Computed values

Calculations on HfWN₂ (space group P6̄m2) with PET-OMAD-S (machine-learned potential) yield a volume of 11 Å^3/atom.
Calculations on Ge₂Bi₂Se₅ (space group P3̄m1) with rev-vdW-DF2 yield a volume of 26 Å^3/atom.
With PET-MAD-S 1.6 (machine-learned potential), we obtain for Hf₄WC₅ (space group Immm) a volume of 12 Å^3/atom.
With SevenNet-0+D3(BJ) (machine-learned potential), we obtain for B3 zinc oxide a volume of 12 Å^3/atom. Measurements on ZnO (P63mc) find a volume of 11.90 Å³/atom (293 K, diffraction).
With PBEsol, we obtain for rhombohedral potassium niobate (space group R3m) a volume of 13 Å^3/atom. Experiment gives KNbO3 (P4mm) a volume of 12.98 Å³/atom (diffraction).
With MACE-MPA-0 (machine-learned potential), we obtain for CeCuBi (space group F4̄3m) a volume of 25 Å^3/atom.
Calculations on Al₄InAs₃Sb₂ (space group Cm) with PET-MAD-S 1.6 (machine-learned potential) yield a volume of 27 Å^3/atom.
Calculations on RuCoNiPdSi8 (space group R3m) with PET-OMat-S (machine-learned potential) yield a volume of 14 Å^3/atom.
Calculations on gallium telluride (GaTe) (space group R3m) with PET-MAD-S 1.6+D3(BJ) (machine-learned potential) yield a volume of 30 Å^3/atom. In the lab, GaTe (C2/m) shows a volume of 29.94 Å³/atom (diffraction).
With PBE, we obtain for magnesium oxide (MgO) (space group P4₂/mnm) a volume of 13 Å^3/atom. Measurements on MgO (Fm-3m) find a volume of 9.34 Å³/atom (300 K, diffraction).
Calculations on LaSH (space group P4/nmm) with PET-OMat-S (machine-learned potential) yield a volume of 18 Å^3/atom.
With r²SCAN, we obtain for Cd₄S₂SeTe (space group Cm) a volume of 29 Å^3/atom.
With PBEsol, we obtain for delafossite PdCoO2 (space group R-3m) a volume of 10 Å^3/atom.
With LDA, we obtain for Sc₄AlInN₆ (space group Cm) a volume of 11 Å^3/atom.
With PBEsol, we obtain for chalcopyrite silver aluminum telluride a volume of 30 Å^3/atom. Experimentally, AgAlTe2 (I-42d) has a volume of 29.31 Å³/atom (diffraction).
Calculations on In₆P₂As₃Sb (space group Cm) with PBEsol+D3 yield a volume of 28 Å^3/atom.